Calculated properties

NbTa2K3O9 (space group #123), shear strain of +6.75% between the [100] and [001] directions by DFT (PBEsol) → mean nearest-neighbour (NN) spacing 2.138 Å, shortest Ta nearest-neighbour distance 1.992 Å, largest Ta–ligand distance in the first coordination shell 1.996 Å
PbInTi6 (space group #187), (11-20) biaxial strain, ε = -1% by DFT-LDA → a-axis lattice constant 5.765 Å, lattice constant c 4.646 Å, D_calc 7.481 g/cc, mean nearest-neighbour (NN) spacing 2.818 Å, shortest In nearest-neighbour distance 2.870 Å, largest In–ligand distance in the first coordination shell 2.933 Å
Pb2MgS2Se (space group #44), (100) biaxial strain, ε = +0.5% by optB86b-vdW (remark: doubtful) → direction-averaged hole mass mh (harmonic mean) 0.346 m_0
PbZnSSe (space group P3m1), +3% uniaxial strain along [0001], other dimensions held by DFT (PBEsol) → calculated direct band gap 0.514 eV
Si5C3 (space group P-43m) by DFT (PBEsol) → a-axis lattice constant 4.646 Å, D_calc 2.923 g/cc, mean nearest-neighbour (NN) spacing 1.989 Å
α′-InAg3, (110) biaxial strain, ε = +0.5% by revTPSS → DOS near EF (about ±0.2 eV) 0.287 states/eV per atom, mean magnitude of the group velocity on the Fermi surface 12.48 10⁵ m/s, energy relative to the unstrained structure 0.435 meV atom⁻¹, avg. in-plane stress (+ = tension) 0.940 GPa
ZrO2 (space group #137) by DFT (PBE) → V/N 11.4 Å3/atom; vs measured: volume 11.13 Å³/atom (diffraction)
SnInAg7Au (space group #6) by SevenNet-0 (machine-learned potential) (remark: without LO-TO splitting) → highest Γ-point phonon frequency 160 cm⁻¹
ZrTa2 (space group I4/mmm), -1.5% uniaxial strain along [001] by EAM (force field) (remark: without LO-TO splitting) → highest Γ-point phonon frequency 178 cm⁻¹
MnCdTe2 (space group #123) by DFT (PBEsol) (remark: not the ground state) → V/N 25.3 Å3/atom
Sc2CoLi (space group #225) by SevenNet-0 (machine-learned potential) → Voigt–Reuss–Hill shear modulus 16.39 GPa, isotropic Young's modulus in the Voigt–Reuss–Hill (VRH) scheme 45.60 GPa, single-crystal elastic constant C11 111.6 GPa, single-crystal elastic constant C12 48.77 GPa, single-crystal elastic constant C44 10.27 GPa, νH 0.391
Co3Hf3Ge2Si (space group #189) by DFT (PBE) (remark: doubtful) → magnetic moment per atom 0.08 Bohr magnetons per atom